crystal; symmetry; system; experiment; theory; remark; result
trigonal Ti₄Al₂CN; P-3m1; neutral vacancy on the Al sublattice (VAl), 32-atom cell, from the pure elements; -; PBE; -; formation energy 3.04 eV
monoclinic SnSi₄C₅; Cm; neutral vacancy on the Si sublattice (VSi) (site 3 of 4), 30-atom cell; -; PBEsol; -; "mean outward shift of the defect site's first shell of neighbours 0.220 Å; largest shift of a host atom 0.242 Å"
Zr2CAl MAX phase; P63/mmc; -; -; PET-OMAD-S (machine-learned potential); -; formation energy -0.72 eV per atom
cubic AlN(110) surface; F-43m; 14.0 Å film; AlN (P63mc): electron affinity = 1.9 eV; PBE; -; electron affinity 2.96 eV
trigonal CoSO; P3m1; two-dimensional (2D) nanosheet, 2 layers; -; PBE+D3(BJ); doubtful; work function 5.51 eV
monoclinic PtPdTe₄; P2₁/c; neutral Te on the Pd site (TePd), 24-atom cell, from the pure elements; -; rev-vdW-DF2; doubtful; formation energy 2.83 eV
rhombohedral CoAl₄(10-11) surface; R-3m; 9.8 Å film; -; PW91; -; magnetic moment 0.10 μB per atom
orthorhombic ScInN₂(010) surface; Pmmn; 6.9 Å film; -; r2SCAN; -; surface energy 1.11 J/m²
monoclinic NaLi₅ZnGa₂; Cm; -; -; r²SCAN+D3(BJ); -; density of states within about 0.4 eV of the Fermi level 0.343 states/eV per atom
E-phase TiNiSi; -; -; volume = 13.19 Å³/atom (diffraction); PET-OMat-S (machine-learned potential); -; volume 13.2 Å³ per atom
In4NPAs2; R3m; (11-20) surface, 6.1 Å film; -; PET-OMat-S (machine-learned potential); -; surface energy 0.44 J/m²
tetragonal CoNiCu(110) surface; I4mm; 7.0 Å film; -; PBEsol; -; surface energy 2.48 J/m²
PbSb2O6; P-31m; (11-20) surface, 8.1 Å film; -; WC; -; ionization energy 7.01 eV
Mg3ZnO4; Pm-3m; Al substituting for Zn, 1 in 4; -; MACE-MPA-0 (machine-learned potential); -; substitution energy -1.61 eV
rock salt CsCl; -; -; volume = 43.24 Å³/atom (diffraction); PET-OMat-S (machine-learned potential); -; volume 44.4 Å³ per atom
trigonal SnGe₂SeTe₂; P3m1; Ge-site B (BGe) (next to 6 Te), 25% B; -; WC; -; calculated gap between filled and empty levels 0.000 eV
θ-Al₂O₃(100) surface; -; 11.6 Å film; -; HSE06; -; ionization energy 8.22 eV
rhombohedral Mg₂SSe(11-20) surface; R-3m; 5.6 Å film; -; HSE06@PBE; -; calculated band gap 1.35 eV
orthorhombic Cd₂SSe(010) surface; Pmc2₁; 7.3 Å film; -; PBEsol+D3(BJ); -; electron affinity 4.16 eV
Mg2Zn3CdO6; Cm; -; -; PBE; doubtful: it includes the strain energy of another functional's geometry; energy of mixing from MgZn2O3 and MgCd2O3 in the Cm structure 12.66 meV/atom
wurtzite GaN; P63mc; (10-10) surface, 8.3 Å film; "GaN (P63mc): ionisation energy = 7.5 eV (p-type; sum of electron affinity and band gap)"; r²SCAN+rVV10; -; ionization energy 5.89 eV
InGa2Al2As5; Imm2; (010) surface, 6.1 Å film; -; LDA; -; electron affinity 5.15 eV
In₃Se₂S; -; two-dimensional (2D) nanosheet; -; PBEsol+D3(BJ); doubtful: it includes the strain energy of another functional's geometry; formation energy -0.38 eV per atom
rhombohedral CrBr₃; -; two-dimensional (2D) nanosheet, 2 layers; -; LDA; -; electron affinity 4.91 eV
PbSnSeTe; R3m; (11-20) surface, 4.5 Å film; -; PBE0@PBE; -; electron affinity 3.06 eV
w-BN(10-10) surface; P6₃mc; 6.6 Å film; bulk BN (hexagonal, P63/mmc): band gap = 5.9 eV (direct); HSE06@PBE; -; calculated band gap 5.48 eV
orthorhombic HfTiGe₂Si₂; F222; -; -; PBEsol; -; formation energy -0.55 eV per atom
rhombohedral ZrTaC₂(11-20) surface; R-3m; 4.8 Å film; -; LDA; -; density of states within about 0.2 eV of the Fermi level 0.514 states/eV per atom
orthorhombic CdZnF₄; Cmmm; -; -; PET-OMAD-S+D3(BJ) (machine-learned potential); -; volume 13.2 Å³ per atom
Sb₂SeTe₂; -; Te-site As (AsTe) (6-fold site) in a sheet, 7.14% As; -; PBEsol; -; "calculated widest gap near the Fermi level 0.741 eV; calculated gap between filled and empty levels 0.000 eV"
Ru3Ir5; Amm2; -; -; r2SCAN; -; density of states within about 0.4 eV of the Fermi level 0.999 states/eV per atom
monoclinic GeSi₂N₄; Cc; neutral interstitial Cu atom (Cuᵢ), 28-atom cell; -; PBE; -; "calculated widest gap near the Fermi level 2.353 eV; calculated gap between filled and empty levels 0.000 eV"